We ran DFT (r2SCAN) on the (10-10) surface plane of AuCa3Ge2In3 (P-62m) (19.0 Å thin film) and found that its theoretical band gap is 0.00 eV.
We ran hybrid DFT (HSE06) on the (110) surface plane of CuSbSn (F-43m) (9.1 Å thin film) and found that its theoretical band gap is 0.00 eV.
When the (11-20) surface plane of Fe2NiPt (R-3m) (5.2 Å thin film) is calculated with HSE12s, the theoretical band gap is 0.00 eV.
We ran DFT (r2SCAN) on Ca4Mg5Sc (P4/mmm) and found that its theoretical band gap is 0.00 eV.
We ran rVV10 on an atomically thin sheet of ClSbSe (P21/m) (2 ML) and found that its theoretical band gap is 0.95 eV.
When ordered ScTa0.5Nb0.5O4 (P2) is calculated with DD-RSH-CAM, the theoretical band gap is 5.88 eV.
We ran DFT-PBEsol on h-tungsten trioxide (P6/mmm) and found that its theoretical band gap is 0.58 eV. Measurements on WO3 (P6/mmm) find a band gap of 2.81 eV (nanostructure, UV-vis diffuse reflectance).
We ran hybrid DFT (HSE06) on AgPtW (P4/nmm) and found that its theoretical band gap is 0.00 eV.
When the (001) surface plane of Al5MoRu6 (Immm) (6.3 Å thin film) is calculated with DFT-PBEsol, the theoretical band gap is 0.00 eV.
When the (10-11) surface of α-Ti (P63/mmc) (15.4 Å film) is calculated with DFT (LDA), the theoretical band gap is 0.00 eV. As measured, bulk Ti (P63/mmc) has a band gap of 0 eV (a metal, no gap).
When a (10-10)-oriented film of Al3Ca3IrSi2 (slab thickness of about 12 Å, indexed in the ordered cell, Ca atoms nearest the surface replaced with Sr) is calculated with hybrid DFT (HSE06), the theoretical band gap is 0.00 eV.
When the (100) surface plane of Ac2CsF7 (Cmmm) (3.9 Å thin film) is calculated with hybrid DFT (HSE06), the theoretical band gap is 6.92 eV.
When the (100) surface of MnPtCu2 (I4/mmm) (5.5 Å film) is calculated with hybrid DFT (HSE06), the theoretical band gap is 0.00 eV.
When CaLa2Mg (P4mm) is calculated with hybrid DFT (HSE06), the theoretical band gap is 0.00 eV.
We ran hybrid DFT (HSE06) on the (100) surface plane of ordered In0.5Ga0.5P0.5Sb0.5 (Pmm2) (14.7 Å thin film) and found that its theoretical band gap is 0.81 eV.
We ran HISS on the (101) surface of Ti5Ru4Cu (P4/m) (11.1 Å film) and found that its theoretical band gap is 0.00 eV.
When a (100)-oriented film of AuPdSb2Sn6 (slab thickness of about 12 Å, indexed in the ordered cell, Sn atoms nearest the surface replaced with In) is calculated with hybrid DFT (HSE06), the theoretical band gap is 0.00 eV.
We ran hybrid DFT (HSE06) on Ni6Au2Sn9Pb3 (Pm) and found that its theoretical band gap is 0.00 eV.
We ran hybrid DFT (HSE06) on Sn2AgAu3In2Bi2 (P3m1) and found that its theoretical band gap is 0.00 eV.
We ran hybrid DFT (HSE06) on the (10-10) surface plane of AlCu2FeO4 (P-3m1) (12.2 Å thin film) and found that its theoretical band gap is 1.29 eV.
We ran HSEsol on the (100) surface plane of ordered Mg0.5Zn0.5Se (Pmn21) (8.2 Å thin film) and found that its theoretical band gap is 3.26 eV.
We ran hybrid DFT (HSE06) on the (001) surface plane of CdK2S4Sn (I-42m) (6.7 Å thin film) and found that its theoretical band gap is 1.59 eV. When bulk CdK2S4Sn (monoclinic) is measured, the band gap is 2.2 eV.
We ran HISS+SOC on AgIrO6PdPt (R3) (remark: doubtful) and found that its theoretical band gap is 0.72 eV.
When the (001) surface plane of potassium trichloride (P-1) (15.2 Å thin film) is calculated with HSEsol, the theoretical band gap is 3.70 eV.
When the (10-10) surface plane of Nb2Ru3Ti (P-3m1) (3.8 Å thin film) is calculated with DFT-PBEsol, the theoretical band gap is 0.00 eV.
We ran HISS+SOC on the (100) surface plane of InKTe2 (I4/mcm) (17.1 Å thin film) and found that its theoretical band gap is 2.09 eV.
We ran hybrid DFT (HSE06) on K2Ni3Se4 (Fddd) and found that its theoretical band gap is 1.69 eV.
When In3Mg3Pt2Rh (P-62m) is calculated with hybrid DFT (HSE06), the theoretical band gap is 0.00 eV.
When the (010) surface plane of Ga3N2P (Cmc21) (8.8 Å thin film) is calculated with hybrid DFT (HSE06), the theoretical band gap is 2.51 eV.
When the (10-10) surface plane of FeHf2V3 (P63/mmc) (4.4 Å thin film) is calculated with HSEsol, the theoretical band gap is 0.00 eV.
We ran HSE12s on Cu2La3Zn7 (C2/m) and found that its theoretical band gap is 0.00 eV.
When the (001) surface plane of Ca4CuIr (C2/c) (8.0 Å thin film) is calculated with HISS, the theoretical band gap is 0.00 eV.